First-principles data

1. monoclinic Na₂YBiTe₄ (#10), +2% biaxial strain in the (100) plane, other dimensions held: DFT-r2SCAN min. optical phonon freq. at Γ (imag. as negative) 38.58 cm⁻¹, ε_∞ (isotropic average) 8.465, static refractive index n(0) averaged over directions 2.909
2. BaSrCa2Li (P4/mmm): DFT-r2SCAN calculated density 2.147 g/cm^3, average nearest-neighbor distance 3.365 Å, lattice parameter along the a axis 6.202 Å, c-axis lattice parameter 6.275 Å, mean bond length between the Li site and its 6 nearest neighbours 3.113 Å
3. trigonal ScCu₂InO₄ (#164): rev-vdW-DF2 ΔH_f -1.91 eV atom⁻¹
4. monoclinic Mg₂CoZn₂Cd (#12): DFT-HSE06 ΔH_f -0.10 eV atom⁻¹
5. rhombohedral ordered In₀.₇₅Ga₀.₂₅Se₀.₇₅S₀.₂₅ (#160), +1.5% shear strain between [1-100] and [0001]: HSE06+D3(BJ) min. optical phonon freq. at Γ (imag. as negative) 19.71 cm⁻¹
6. cubic RhBiSe (#198), on the lattice of RhSbSe: HISS calculated smallest valence-to-conduction band gap at the same k-point 1.330 eV
7. trigonal In₂Al₂PBi₃ (#156): DFT-r2SCAN ΔH_f -0.08 eV atom⁻¹
8. monoclinic AlTaO₄ (#13), on the lattice of AlVO4: mBJ calculated smallest valence-to-conduction band gap at the same k-point 5.459 eV
9. TlNbOBr4 (C2), at 2 GPa: rVV10 average volume per atom 25.6 Å^3/atom
10. trigonal LiMn₃S₄F₂ (#164), -2% uniaxial strain along [11-20]: DFT-HSE06 calculated band gap 0.00 eV
11. tetragonal ordered ZnSe₀.₅Te₀.₅ (#115): DFT-r2SCAN ΔH_f -0.68 eV atom⁻¹
12. SrCa2Bi2 (P-3m1): DFT-r2SCAN ΔH_f -1.10 eV atom⁻¹
13. cubic Ba₂AlTaO₆ (#225): SevenNet-0 (machine-learned potential) min. optical phonon freq. at Γ (imag. as negative) 125.8 cm⁻¹
14. orthorhombic Cd₂MgSe₂Te (#71), on the lattice of Pb2MgSe2Te: SevenNet-0 (machine-learned potential) min. optical phonon freq. at Γ (imag. as negative) -82.44 cm⁻¹
15. weberite-type Y₃TaO₇ (#20): DFT-r2SCAN average volume per atom 13.3 Å^3/atom; vs measured: volume = 13.17 Å³/atom (diffraction)
16. cubic TiV₄W (#216): DFT-PBEsol (remark: without LO-TO splitting) top zone-centre optical mode 401 cm⁻¹
17. tetragonal Ti₂TaSb (#123): DFT-HSE06 mean density of states in a window of roughly ±0.2 eV centred on E_F 0.531 states/eV per atom, mean Fermi speed 4.976 10⁵ m/s
18. rhombohedral CuRhS₂ (#166): DFT-r2SCAN average volume per atom 18.2 Å^3/atom
19. tetragonal Nb₈Ir (#139): DFT-PBEsol ΔH_f -0.18 eV atom⁻¹
20. Rb2NaInI3Cl (Pm): DFT-HSE06 highest Γ-point phonon frequency of the simulation cell 138.5 cm⁻¹
21. trigonal SrZn₂P₂ (#164): r2SCAN+D3(BJ) (remark: doubtful: it includes the strain energy of another functional's geometry) ΔH_f -0.84 eV atom⁻¹
22. trigonal Mg₃Cd₂ZnS₆ (#156): DFT-PBEsol (remark: doubtful) phonon thermal conductivity along the c-axis at 300 K 3.847 W m-1 K-1
23. trigonal CrHfAs₂ (#164): WC mean density of states in a window of roughly ±0.4 eV centred on E_F 0.487 states/eV per atom, largest atomic spin magnetic moment 2.731 μ_B
24. rhombohedral Rb₃NbSeTe₃ (#160), +1.2% biaxial strain in the (0001) plane: evGW0@r2SCAN calculated smallest valence-to-conduction band gap at the same k-point 2.960 eV